DFT results

Task: estimate the optB88-vdW result for tetragonal HfZr<sub>3</sub>O<sub>8</sub> [I-42m] (+1.5% biaxial strain parallel to (100), zero out-of-plane strain).
Answer: calculated minimum direct energy gap 4.213 eV

Q: What does HSE06 give for AlLuO3 [R-3c]?
A: The calculated minimum direct energy gap is 5.171 eV.

Q: What does LDA give for rhombohedral CsRbSn<sub>2</sub>O<sub>3</sub> [R-3m]?
A: The calculated minimum direct energy gap is 1.073 eV.

Task: estimate the HSE06 result for Ta2O5 [Pmmn].
Answer: calculated minimum direct energy gap 4.118 eV
Experimentally, Ta2O5 (Amm2) has a band gap of 4.0 eV (powder, diffuse reflectance).

Task: estimate the HSE06 result for InAlPAs [P3m1] (+3% uniaxial strain along [1-100]).
Answer: calculated minimum direct energy gap 1.440 eV, hole eff. mass (directional harmonic avg.) 0.235 m_0, strain energy 6.761 meV atom⁻¹ and σ<sub>uniaxial</sub> (tensile > 0) 3.032 GPa

Task: estimate the HSE06+D3(BJ) result for hexagonal InAl<sub>3</sub>Se<sub>4</sub> [P6<sub>3</sub>mc].
Answer: calculated minimum direct energy gap 2.397 eV and median ħω of optical transitions 5.831 eV

Q: What does HSE06 give for thortveitite-type magnesium pyroarsenate (uniaxially strained by -1% along [010])?
A: The calculated minimum direct energy gap is 5.414 eV, the hole eff. mass (directional harmonic avg.) is 1.298 m_0 and the median ħω of optical transitions is 12.63 eV.

Q: What does HSE06 give for rhombohedral CsBiS<sub>2</sub> [R3m]?
A: The calculated minimum direct energy gap is 2.291 eV and the hole eff. mass (directional harmonic avg.) is 1.511 m_0.
When CsBiS2 (β, CsSbS2 type, P21/c) is measured, the band gap is 1.43 eV.

Task: estimate the WC result for tetragonal germanium difluoride [P4/nmm].
Answer: calculated minimum direct energy gap 3.609 eV

Task: estimate the DD-r²SCANH result for orthorhombic carbon diselenide [Cmce] (external pressure of 6 GPa).
Answer: calculated minimum direct energy gap 1.852 eV

Task: estimate the B1WC result for CB4Cl6O [R3m] (at 0.5 GPa).
Answer: calculated minimum direct energy gap 5.405 eV

Q: What does M11 give for cubic K<sub>3</sub>NaNb<sub>4</sub>O<sub>12</sub> [Im-3m]?
A: The calculated minimum direct energy gap is 8.313 eV.